First-principles data

crystal, space group, system, theory, remark, result, lab value
ZrTi3Si2Ge2, Pm, -, PBE, -, calculated band gap 0.00 eV, -
B1 calcium monoselenide, -, -, LDA, -, static dielectric constant 11.8, static permittivity = 7.8
MgMn6Ga3As3, "P-6m2, #187", "+2.4% biaxial strain in the (0001) plane, other dimensions held", PBE, -, magnetic moment 1.01 μB/atom, -
IrCo, R-3m, -0.8% uniaxial strain along [11-20], LDA, not the ground state, "density of states within about 0.2 eV of the Fermi level 1.484 states/eV per atom; mean Fermi velocity 3.790 10⁵ m/s; spin polarisation near the Fermi level -3.35 %; largest spin moment on one atom 1.261 μB; energy relative to the unstrained cell 1.362 meV/atom; uniaxial stress, positive in tension -4.384 GPa", -
TaPO5, C2/c, -3.6% biaxial strain in the (100) plane, CHGNet 0.3.0 (machine-learned potential), -, volume 12.8 Å³/atom, unstrained TaPO5 (P21/c): volume = 14.08 Å³/atom (diffraction)
MoGeSi, "I4mm, #107", -, SevenNet-0 (machine-learned potential), -, bulk modulus 190 GPa, -
Cd3MgSn2O8, Pm, +2% biaxial strain in the (100) plane, PBE0@PBE, -, calculated band gap 3.04 eV, -
GaAlN2, P3m1, +1.5% biaxial strain in the (0001) plane, CHGNet 0.3.0 (machine-learned potential), -, volume 11.3 Å³/atom, -
SnAsO3, Fm-3m, -, SevenNet-l3i5 (machine-learned potential), -, volume 12.7 Å³/atom, -
ordered Bi2S0.5Se2.5, -, ultrathin sheet, rVV10, -, electron affinity 5.15 eV, -
PtCuAl2, "P-3m1, #164", -, PBE, -, density of states within about 0.2 eV of the Fermi level 0.413 states/eV per atom; mean Fermi velocity 8.395 10⁵ m/s, -
ordered Ni2Ge0.5Si0.5, "C2/m, #12", -, PBE, -, formation energy -0.39 eV/atom, -
LaMoGe3, "P63/mmc, #194", -, PBE, -, volume 20.1 Å³/atom, -
SrLaCuO4, "Cmcm, #63", -, PBEsol, -, density of states within about 0.4 eV of the Fermi level 0.252 states/eV per atom; energy relative to the I4mm order 3.700 meV/atom, -
CrFeAl2Ge2, "P-4m2, #115", +2% biaxial strain in the (100) plane, PBE, -, magnetic moment 0.50 μB/atom, -
gallium(III) nitride (GaN), "P63/mmc, #194", at 1.5 GPa, rVV10, -, volume 15.2 Å³/atom, GaN (P63mc) at ambient pressure: volume = 11.52 Å³/atom (diffraction)
La2NiHfO6, "P4/mmm, #123", -, MACE-MPA-0 (machine-learned potential), without LO-TO splitting, highest zone-center phonon 692 cm-1, -
LiAgTaNbO6, "R3, #146", -, PBEsol, -, volume 11.4 Å³/atom, -
D022 titanium trialuminide, -, -, MACE-MPA-0 (machine-learned potential), -, lowest optical phonon at the zone centre (negative if imaginary) 192.7 cm⁻¹, -
scandium mononitride (ScN), "P63/mmc, #194", -, r²SCAN+rVV10, -, calculated smallest direct gap 0.349 eV, "ScN (rock-salt, Fm-3m): smallest direct gap = 2.1 eV"
ordered In0.5Ga0.5Te, -, ultrathin sheet, PBEsol, doubtful, electron affinity 3.97 eV, -
AuCu3-type LuPd3, -, -, revPBE, doubtful, density of states within about 0.2 eV of the Fermi level 0.556 states/eV per atom, -
CaAl2TiO6, "I-42m, #121", on the lattice of SrAl2TiO6, PBE, -, mean distance to the nearest neighbour 1.969 Å; mean distance from the Ca site to its 20 nearest neighbours 2.881 Å, -
ordered Mg0.5Zn0.5Cl2, "C2/m, #12", -, HSE06@PBE, -, calculated smallest direct gap 5.916 eV, -